First-principles data

MACE-MPA-0 (machine-learned potential) run on cubic ordered BaZr0.5Hf0.5O3 [No. 225] finished: bulk modulus = 154 GPa
DFT (r2SCAN) run on cubic As1 Nb1 [No. 225] finished: bulk modulus = 154 GPa [lab value: As1 Nb1 (tetragonal, I41md): bulk modulus 180 GPa (high-pressure XRD)]
vdW-DF-C09 run on hexagonal B1 N1 [No. 187] finished: bulk modulus = 165 GPa [lab value: B1 N1 (zincblende, F-43m): bulk modulus 382 GPa (angle-dispersive XRD)]
PET-OMat-S (machine-learned potential) run on rhombohedral Al10 Co1 W1 [No. 148] finished: bulk modulus = 115 GPa